Computed values

Compound & Space group & System & Theory & Remark & Result & measured \\
\hline
AlN$_{5}$Sc$_{2}$Y$_{2}$ (100) & C2/m & 14.1-Å-thick slab & HISS & - & calculated min. direct gap 0.652 eV & - \\
Ta2NbCN2 & Cm & neutral Ta vacancy (site 3 of 4), 36-atom cell, from the pure elements & PBEsol & - & formation energy E$_{f}$ 4.26 eV & - \\
beta-sodium gallate & - & - & PBEsol & - & formation energy -1.90 eV atom⁻¹ & - \\
HfPd5In4 & P4/mmm & - & r²SCAN+SOC & doubtful: it includes the strain energy of another functional's geometry & formation energy -0.60 eV atom⁻¹ & - \\
Ta4GeSi & P4/mcc & (101) surface, 3.9 Å film & r²SCAN+SOC & doubtful: it includes the strain energy of another functional's geometry & surface energy 2.39 J m⁻² & - \\
AgCu$_{3}$Ni (11$\bar{2}$0) & R3m & 5.2-Å-thick slab & r2SCAN & - & surface energy 1.54 J m⁻² & - \\
As$_{2}$RhSi$_{3}$ & P1 & Ni$_{Rh}$ defect (site 1 of 2), 1 out of 6 & PBEsol & - & calculated ε(lowest unoccupied) − ε(highest occupied) 0.000 eV & - \\
Br$_{6}$CaLi$_{2}$Mg & R3 & - & PBEsol & - & cell volume per atom 25.3 A^3/atom & - \\
SC16 gallium arsenide & Pa$\bar{3}$ & Ca$_{Ga}$ defect, 1 out of 16 & r²SCAN-L & doubtful: it includes the strain energy of another functional's geometry & substitution energy -0.61 eV & - \\
Ge$_{2}$Sn (100) & C2/m & 9.0-Å-thick slab passivated with hydrogen & rMS-RPBEl & - & E$_{vac}$ − E$_{CBM}$ 3.93 eV & - \\
GaMn$_{3}$ (10$\bar{1}$0) & P6$_{3}$/mmc & 8.8-Å-thick slab & r2SCAN & not the ground state & electronic DOS in a window of about ±0.2 eV centered on the Fermi energy 0.785 states/eV per atom; spin polarization around the Fermi energy -32.80 %; maximum spin magnetic moment on a single atom 3.435 Bohr magnetons & - \\
hexagonal magnesium boron nitride & - & - & rMS-RPBEl & - & calculated widest DOS gap near the Fermi level E$_{F}$ 1.758 eV; calculated ε(lowest unoccupied) − ε(highest occupied) 1.758 eV & - \\
Rb2MnF5 & P4/mmm & - & RS-DDH & - & calculated widest DOS gap near the Fermi level E$_{F}$ 6.958 eV; calculated ε(lowest unoccupied) − ε(highest occupied) 6.958 eV; maximum spin magnetic moment on a single atom 3.489 Bohr magnetons & ordered moment = 3.3 μB (for Mn, give or take 0.1, by neutron diffraction, on a powder) \\
Co$_{4}$Ir$_{3}$Pt & P4mm & - & PBEsol & - & cell volume per atom 12.4 A^3/atom & - \\
Ir$_{8}$Y$_{3}$Zr & Cm & neutral Vac$_{Y}$ defect (next to 12 Ir, 1 Y and 3 Zr), supercell size: 36 atoms & HSE06 & doubtful: the average over energy may be far from the value at the Fermi level itself, and can even change the other way & electronic DOS in a window of about ±0.4 eV centered on the Fermi energy 0.574 states/eV per atom & - \\
SbAs2Se6 & C2/c & - & PET-MAD-S 1.6 (machine-learned potential) & - & cell volume per atom 25.7 A^3/atom & - \\